formula; symmetry; case; theory; E_vac − EF [eV]; experiment
Sn2CdAu; -; (10-10)-oriented film, ~12 Å thick, indexed on the ordered crystal's axes, outermost Sn replaced by Sb; PBE; 4.38; -
HfZrSi2; -; (100) film, about 11 Å thick (on the ordered crystal's own axes), with Ti for the outermost Zr; r²SCAN; 3.96; -
hexagonal tantalum nitride (10-10); P-62m; t_film = 10.5 Å; PBEsol; 3.89; TaN (phase not stated): work function 4.3 eV (film, approximate, gate metal)
orthorhombic SnCuAg2 (100); Pmn21; t_film = 9.5 Å; r²SCAN; 4.50; -
hexagonal niobium diselenide; P63/mmc; 2D form, 2-layer slab; SCAN; 5.66; NbSe2 (P63/mmc): work function 5.9 eV
rhombohedral NbTaCN (11-20); R3m; t_film = 9.5 Å; PBE; 3.85; -
tetragonal VHfSi (100); P4/nmm; t_film = 3.6 Å; PBEsol; 4.03; -
rhombohedral TaTiC (11-20); R3m; t_film = 4.6 Å; PBE; 2.92; -
orthorhombic PtSi; Pnma; (100) surface, 14.0 Å film; LDA; 5.21; PtSi (Pnma): work function 4.97 eV
C11b niobium disilicide (001); -; t_film = 4.1 Å; PW91; 4.47; NbSi2 (P6222): work function 4.18 eV (298 K)
orthorhombic NiTh (100); Pnma; t_film = 20.8 Å; r²SCAN; 2.61; -
monoclinic Mo2WNb2 (100); C2/m; t_film = 13.0 Å; LDA; 3.52; -
VCoSi; Pnma; (010) surface, 7.0 Å film; PBEsol; 4.79; -
NiCu; P4/nmm; (001) surface, 14.1 Å film; PBEsol; 4.74; -
tetragonal CuAu3 (110); P4/mmm; t_film = 6.1 Å; PBEsol; 5.12; -
orthorhombic Co2PdPt (110); Pmmm; t_film = 8.7 Å; PBE; 5.06; -